compound	space group	case	experiment	method	remark	maximum zone-center phonon frequency (no LO-TO splitting) [cm⁻¹]
Ca2ScC3	Immm, orthorhombic	-	-	MACE-MPA-0 (machine-learned potential)	without LO-TO splitting	1102
Bi2ScAlO6	R3, rhombohedral	-0.75% equibiaxial strain in (0001)	-	r²SCAN+D3(BJ)	without LO-TO splitting	734
GaBP2	P3m1	+3% biaxial strain in the (0001) plane	-	PBEsol	without LO-TO splitting	723
BaInAl	I4/mmm, tetragonal	-	-	PBEsol	without LO-TO splitting	206
palmierite-type Ba3Nb2O8	R-3m	-	-	r2SCAN	without LO-TO splitting	856
CdSiP2	Pna21, orthorhombic	cell parameters taken from ZnSiP2	-	PBEsol	without LO-TO splitting	569
Y6BiO12	R-3, rhombohedral	-	-	HSE06	without LO-TO splitting	651
PtPd2	P-3m1, trigonal	-	-	optB88-vdW	without LO-TO splitting	194
SrHfSe3	P-1	-	-	HSE06	without LO-TO splitting	225
LiO	P42/mnm, tetragonal	+1.6% uniaxial strain parallel to [100]	unstrained LiO (P63/mmc): highest zone-centre phonon = 790 cm⁻¹ (powder, Raman)	PBEsol	without LO-TO splitting	879
Sr2SeI2	P-3m1, trigonal	-	-	vdW-DF2	without LO-TO splitting	155
Ga5P3AsSb	R3m, rhombohedral	-	-	MACE-MPA-0 (machine-learned potential)	without LO-TO splitting	356
ScAlWO6	P-31c	-	-	MACE-MPA-0 (machine-learned potential)	without LO-TO splitting	786
In2GaAs3	P3m1, trigonal	-	-	PBEsol	without LO-TO splitting	246
Mg2LiGaS4	I-42m, tetragonal	-	-	r2SCAN	without LO-TO splitting	356
ordered Ge0.25Si0.75	P2/m, monoclinic	-	Ge0.25Si0.75 (diamond-type random alloy, Fd-3m): highest zone-centre phonon = 502 cm⁻¹ (film, 300 K, Raman scattering)	GFN1-xTB (tight binding)	without LO-TO splitting	444
B5PAs2Sb2	Imm2	-	-	HSE06	without LO-TO splitting	734
SiC	P-6m2	-1% uniaxial strain along [11-20]	unstrained SiC (3-layer polytype, F-43m): highest zone-centre phonon = 795 cm⁻¹ (Raman)	rev-vdW-DF2	without LO-TO splitting	1012
CuGa2AsS2	I-4m2	-	-	PET-MAD-S 1.6+D3(BJ) (machine-learned potential)	without LO-TO splitting	342
Zr3IrRhNiAl3	P-6, hexagonal	-	-	PET-OMat-S (machine-learned potential)	without LO-TO splitting	305
Pb2GeSiSe8	C2/m, monoclinic	-	-	PBEsol	without LO-TO splitting	348
V2SiO5	I41/amd, tetragonal	-4.5% uniaxial strain parallel to [001]	-	MACE-MPA-0 (machine-learned potential)	without LO-TO splitting	901
PbSnAs2	I-42d, tetragonal	cell parameters taken from CdSnAs2	-	PBEsol	without LO-TO splitting	251
Al4N3P	P-43m	at 8 GPa	-	PBEsol	without LO-TO splitting	606